compound  symmetry  case  theory  remark  result  measured
Hg₆Zr₁₃N₈  P-3m1  (0001) facet  DFT (r2SCAN)  on (0001), next to Hg  r2SCAN energy of H₂O fragments coadsorbed on neighboring sites 0.46 eV  -
Ta₂Se₃  P2₁/m  -  DFT (r2SCAN)  -  computed bandgap 0.00 eV  -
SbAsTeSeS  P2₁/c  -  HSE06+D3  -  formation energy from the elements -0.14 eV/atom  -
ScNi₂LiO₄  Cmmm  -  r2SCAN+U+rVV10  -  net magnetization 0.00 μB per atom  -
BePb₂Si₂O₇  P4₂/mnm  -  DFT (r2SCAN)  -  formation energy from the elements -2.43 eV/atom  -
RbB₄CN₃  Pmma  -  DFT (r2SCAN)  -  net magnetization 0.00 μB per atom  -
Sr4GeTe2  Pnma  no spin  r2SCAN+rVV10  -  formation energy from the elements -1.33 eV/atom  -
Ba₅O₄F₂  P-3m1  -  r2SCAN+rVV10  -  density ρ 5.80 g/cc; ΔE vs. competing phases 34 meV atom⁻¹; cohesive energy 5.38 eV/atom  -
BaCo₂As₂O₈  R-3  -  DFT (r2SCAN)  the magnetic order is undecided  site magnetic moment (max.) 2.57 Bohr magnetons; spontaneous magnetization 0.41 T; energy of the lowest non-ferromagnetic order relative to the ferromagnetic state 0.0 meV per magnetic atom  ordered moment 2.5 μB (single crystal, for Co, 1.8 K, VSM)
Mg₇Y  P-43m  -  DFT (r2SCAN)  -  formation energy from the elements 0.00 eV/atom  -
Al₃In₄N₇  P3  -  r2SCAN+rVV10  -  shear modulus μ 83 GPa; E-modulus 214 GPa  -
PdCo  Cmcm  (001) facet  RPBE  -  vacuum work function 4.61 eV  -
MoTaO₄  Cmmm  -  r2SCAN+U  -  atomic volume 12.0 Å^3/atom  -
Pd₁₃MgCa₂Si₂  P4/mmm  -  DFT (r2SCAN)  -  shear modulus μ 47 GPa; E-modulus 125 GPa  -
V₂SiTe₄  P-1  -  r2SCAN+rVV10  -  compression modulus 36 GPa  -
Al₂Cd₂LiNaF₁₂  P312  -  r2SCAN+rVV10  -  compression modulus 86 GPa  -
Ta₃MnS₆  P6₃22  elements: metals  r2SCAN+rVV10  -  minimum site-exchange energy of two unlike atoms 2.39 eV  -
AlSi₂S  P-3m1  -  the Wannier-Mott model (on r2SCAN's masses and permittivity)  by the Wannier-Mott model  computed electron–hole binding energy counted in the optical gap E_opt 0.05 eV  -
Ga₁₂PdLa₄  Im-3m  -  DFT (r2SCAN)  -  atomic volume 20.7 Å^3/atom  -
Ti₂PdAsTe₂  R-3m  (01-15) facet  DFT (r2SCAN)  -  surface formation energy 0.36 J m⁻²  -
RuCrB₈  P2₁/c  -  DFT (r2SCAN)  -  formation energy from the elements -0.16 eV/atom  -
Ta₄ZrAs  P4/nmm  -  DFT-PBEsol  -  formation energy from the elements -0.24 eV/atom  -
Sr2PbO4-type SnCd₂O₄  -  -  hybrid DFT (HSE06)  -  computed bandgap 2.05 eV  -
Mn₃H₁₃P₇O₁₇  P1  -  r2SCAN+U+rVV10  -  density ρ 2.33 g/cc; ΔE vs. competing phases 33 meV atom⁻¹  -
Mo₃MnNi₂Sr₆O₁₈  P-1  -  DFT (r2SCAN)  -  compression modulus 146 GPa  -
InLiS₂  R-3m  -  r2SCAN+rVV10  -  shallow-donor binding energy in the hydrogenic effective-mass approximation 19.1 meV; effective donor Bohr radius a_D 17.1 angstrom; static dielectric constant for point-charge screening 21.5  -
TaCsO₃  C2/m  -  r2SCAN+rVV10  -  elongation of the Wulff polyhedron 1.12; Wulff shape flatness 1.43; surface area fraction of the dominant form on the equilibrium crystal shape 39 %; average surface energy of the equilibrium crystal shape 0.61 J m⁻²; energy of formation for a particle 5 nanometres in size -2.801 eV/atom; sphericity Ψ of the equilibrium particle shape 0.87  -
V₂TaC₂  R-3m  (01-15) facet  DFT (r2SCAN)  -  vacuum work function 4.13 eV  -
WMg₃N₄  P6₃mc  -  hybrid DFT (HSE06)  -  computed bandgap 4.73 eV  -
AlGaNa₂S₄  I-42m  (100) facet  DFT (r2SCAN)  -  surface formation energy 0.23 J m⁻²  -
Zr₄Li₇N₇  P3m1  neutral vacant N site (Va_N)  DFT (r2SCAN)  -  net moment change per monovacancy (ΔM_vac) 0.00 Bohr magnetons  -
Zn₉CuNi₁₂RbSb₂  Pmm2  -  DFT (r2SCAN)  -  formation energy from the elements -0.21 eV/atom  -